Task: estimate the SevenNet-l3i5 (machine-learned potential) result for NaLiTa2O6 (space group R3).
Answer: GH 65.17 GPa, isotropic Young's modulus in the Voigt–Reuss–Hill (VRH) scheme 161.7 GPa, elastic stiffness constant C11 194.1 GPa, elastic stiffness constant C12 45.55 GPa, elastic stiffness constant C13 63.44 GPa and elastic stiffness constant C33 204.2 GPa

Q: What does LDA give for Co7AuIn4 (space group P2/m)?
A: The net spin moment is 0.56 μ_B/atom.

Task: estimate the MS2 result for BaSrMn2O6 (space group P-6m2) (ferromagnetic order).
Answer: maximum local spin moment 2.643 Bohr magnetons

Q: What does GW (G0W0 from PBEsol) give for BaGeO3 (space group Amm2)?
A: The theoretical direct band gap is 2.822 eV.

Task: estimate the PBE result for Pb2GaSbO6 (space group P4/mmm) (+2% biaxial strain in the (100) plane, other dimensions held).
Answer: total energy per atom referenced to zero strain 9.522 meV/atom and average in-plane normal stress (+ tensile, − compressive) 5.908 GPa

Q: What does SevenNet-0 (machine-learned potential) give for WMo2Si6 (space group C222) (+1.5% biaxial strain in the (010) plane)?
A: The total energy per atom referenced to zero strain is 4.064 meV/atom and the average in-plane normal stress (+ tensile, − compressive) is 3.184 GPa.

Task: estimate the r²SCAN result for SiSI2 (space group C2/m) (on the lattice of SiSeI2).
Answer: theoretical band gap 0.00 eV

Q: What does RPBE give for WC-type NbN (remark: without LO-TO splitting)?
A: The maximum zone-center phonon frequency (no LO-TO splitting) is 505 cm⁻¹.

Task: estimate the GW (G0W0 from PBE) result for NaTaN2 (space group R-3m).
Answer: theoretical band gap 1.99 eV

Task: estimate the r²SCAN result for zinc-blende GaP.
Answer: cell volume per atom 20.6 Å3/atom
As measured, GaP (F-43m) has a volume of 20.24 Å³/atom (diffraction).

Q: What does PBE+D3(BJ) give for Mo2SSe2Te (space group P3m1) (P3m1 ordered phase, 31% dissimilar pairs)?
A: The cell volume per atom is 20.0 Å3/atom.

Q: What does LDA give for BiSbSe3 (space group R3m)?
A: The cell volume per atom is 26.1 Å3/atom.

Task: estimate the PBEsol result for spinel Ge3N4 (remark: doubtful).
Answer: mh* (harmonic average over directions) 0.935 m_0

Task: estimate the PBEsol result for ScN (space group P63/mmc) (initial structure: NiAs type).
Answer: ΘD (elastic) 806.4 K
Measurements on ScN (Fm-3m) find a Debye temperature of 721 K.

Task: estimate the TPSS result for PbTi2SnO6 (space group P4/mmm) (under an applied pressure of 6 GPa) (remark: doubtful).
Answer: me* 0.65 m_0

Task: estimate the PBE result for ordered CdS0.75Se0.25 (space group Pm).
Answer: theoretical band gap 0.95 eV

Task: estimate the PBE result for ordered Rb0.5K0.5Cl (space group P4/mmm) (uniaxial [001] strain of -1.6%) (remark: without LO-TO splitting).
Answer: maximum zone-center phonon frequency (no LO-TO splitting) 174 cm⁻¹

Task: estimate the MACE-MPA-0 (machine-learned potential) result for In2Ga2AlAs5 (space group Cm) (uniaxially strained by +1.5% along [001], zero transverse strain).
Answer: total energy per atom referenced to zero strain 1.378 meV/atom and applied uniaxial stress (σ > 0 for tension) 1.147 GPa

Task: estimate the PET-MAD-S 1.6 (machine-learned potential) result for InGaPAs (space group P3m1).
Answer: cell volume per atom 24.3 Å3/atom

Task: estimate the MACE-MPA-0 (machine-learned potential) result for Cu4PbP10 (space group R3m).
Answer: enthalpy of formation -0.10 eV/atom

Q: What does PBE give for an ultrathin sheet of SnO (uniaxial strain εxx = +2.4%, x ∥ shortest lattice vector)?
A: The IP is 5.36 eV.

Q: What does PBEsol give for Ta2O5 (space group Pmm2) (-1% biaxial strain parallel to (001))?
A: The theoretical direct band gap is 2.583 eV.
In experiments on unstrained Ta2O5 (Amm2), the band gap is 4.0 eV (powder, diffuse reflectance).

Q: What does SevenNet-l3i5 (machine-learned potential) give for BaNbO3 (space group P63/mmc)?
A: The GH is 43.99 GPa, the isotropic Young's modulus in the Voigt–Reuss–Hill (VRH) scheme is 116.7 GPa, the elastic stiffness constant C11 is 166.2 GPa, the elastic stiffness constant C12 is 76.57 GPa, the elastic stiffness constant C13 is 79.86 GPa and the elastic stiffness constant C33 is 204.2 GPa.

Task: estimate the vdW-DF result for Fe2CoNiB4 (space group Pm) (+2% biaxial strain in the (001) plane, other dimensions held).
Answer: theoretical band gap 0.00 eV